Zn3NiS5 (Pmn21, orthorhombic); r2SCAN+rVV10; V/N 18 Å^3/atom
Ga3SbAs2 (C2, monoclinic); r2SCAN+rVV10; V/N 24 Å^3/atom
La2VO5 (Pnma); r2SCAN+U; theoretical VBM–CBM gap 1.3 eV
V3SnC (Pm-3m); DFT (r2SCAN); V/N 14 Å^3/atom
FeGaO3 (P63/mmc, hexagonal); r2SCAN+U; net magnetization 0.0 μB/atom; vs measured: FeGaO3 (orthorhombic Pc2_1n, Pna21): saturation moment per atom 0.09 μB (ceramic, 5 K, vibrating sample magnetometry)
CoCO3 (R-3c); DFT (r2SCAN); shear modulus μ 61 GPa; modulus of elasticity 158 GPa
Fe4F13 (R3, rhombohedral); r2SCAN+U; bulk modulus 24 GPa
Si3O4 (C222, orthorhombic); DFT (r2SCAN); density 2.62 g/cm3; decomposition energy (negative if stable) 214 meV atom⁻¹; E_coh per atom 6.00 eV/atom